Experimentally, unstrained Si (Fd-3m) has a volume of 20.02 Å³/atom (diffraction). hexagonal diamond Si (#194) (biaxial ε∥ = -3%, (10-10) plane) was studied in DFT-LDA, where its volume equals 19 Å³ per atom.
HfZnBi (#139) was studied in HISS+SOC, where its volume equals 22 Å³ per atom.
Within GGA-PBEsol, Al3BP3As (#25) is found to have a volume of 19 Å³ per atom.
HfZrSnTe6 (#156) was studied in r2SCAN+rVV10, where its volume equals 32 Å³ per atom.
half-Heusler ScRhTe (biaxial ε∥ = +1.5%, (001) plane) was studied in GGA-PBEsol, where its volume equals 21 Å³ per atom.
ZrMo5Ge2 (#115) was studied in HSE06 hybrid DFT, where its volume equals 16 Å³ per atom.
Ta3Te (#223) was studied in SevenNet-l3i5 (machine-learned potential), where its volume equals 18 Å³ per atom.
AlSn3Cu2 (#42) (uniaxial strain ∥ [010]: -1.2%) was studied in r2SCAN meta-GGA, where its volume equals 19 Å³ per atom.
CaRhNiPb2 (#119) was studied in DFT-LDA, where its volume equals 21 Å³ per atom.
CaLa2InN (P4/mmm) was studied in GGA-PBEsol, where its volume equals 25 Å³ per atom.
Within HSE12s, Ti2CuAl9 (#164) is found to have a volume of 15 Å³ per atom.
InSbS4 (#12) was studied in r2SCAN meta-GGA, where its volume equals 24 Å³ per atom.
In the lab, SiBr3 (C2/m) at ambient pressure shows a volume of 33.76 Å³/atom (173 K, diffraction). SiBr3 (#148) (at a pressure of 4 GPa) was studied in rVV10, where its volume equals 27 Å³ per atom.
WMoS4 (#160) was studied in r2SCAN+rVV10, where its volume equals 18 Å³ per atom.
NbTi5C6 (#164) was studied in PET-MAD-S 1.6 (machine-learned potential), where its volume equals 10 Å³ per atom.
scheelite LuNbO4 (I41/a) was studied in GGA-PBEsol, where its volume equals 12 Å³ per atom.
TiZnRhGa (I-4m2) was studied in GGA-PBEsol, where its volume equals 14 Å³ per atom.
MgAuIn (#216) was studied in MS2, where its volume equals 22 Å³ per atom.
Within SevenNet-l3i5+D3(BJ) (machine-learned potential), TiP2O6F2 (P-3) is found to have a volume of 13 Å³ per atom.
Within GGA-PBEsol, ZnSiPSb (#9) (biaxial ε∥ = -0.75%, (001) plane) is found to have a volume of 22 Å³ per atom.
MgHfIrAl (F-43m) was studied in SevenNet-0 (machine-learned potential), where its volume equals 17 Å³ per atom.
Within MS-B86bl, CsYS2 (#194) is found to have a volume of 30 Å³ per atom.
MgZn2O3 (#119) was studied in PBEsol+D3, where its volume equals 12 Å³ per atom.
WAlC2 (P3m1) was studied in GGA-PBEsol, where its volume equals 13 Å³ per atom.